Calculated properties

Experimentally, unstrained Ba2ScTaO6 (Fm-3m) has a band gap of 4.66 eV (powder, diffuse reflectance). With MS2, we obtain for the barium scandium tantalum oxide Ba2ScTaO6 in P4/mmm ((110) in-plane biaxial strain of +0.5%) a calculated smallest direct gap of 1.355 eV.